{"compound": "BaCoSO", "space_group": "Cmcm, no. 63", "system": "+2.25% uniaxial strain along [010]", "method": "GGA-PBEsol", "DOS near EF (about ±0.2 eV) [states/eV per atom]": 0.642, "maximum atom-resolved spin moment [μ_B]": 2.200, "strain energy Es [meV/atom]": 1.919, "uniaxial normal stress (compression negative) [GPa]": 1.519, "lab value": "unstrained BaCoSO (orthorhombic, BaZnSO type, Cmcm): ordered moment 3.017 μB (single crystal, for Co, 100 K, neutron Laue diffraction refinement)"}
{"compound": "Si4C3Ge", "space_group": "Amm2", "method": "r2SCAN meta-GGA", "cell volume per atom [Å³ per atom]": 12.6}
{"compound": "TaRu3", "space_group": "Pm-3m, no. 221", "method": "PET-OMat-S (machine-learned potential)", "cell volume per atom [Å³ per atom]": 14.8}
{"compound": "B2 iron monoaluminide", "method": "GGA-PBEsol", "DOS near EF (about ±0.2 eV) [states/eV per atom]": 1.070, "⟨vF⟩ [10⁵ m/s]": 3.212, "spin polarization around the Fermi energy [%]": -72.92, "maximum atom-resolved spin moment [μ_B]": 0.707, "Drude ħω_p (rms average over x, y and z) [eV]": 5.915, "orientationally averaged ρλ figure of merit [10⁻¹⁶ Ω m²]": 5.951, "lab value": "ordered moment 0 μB (for Fe)"}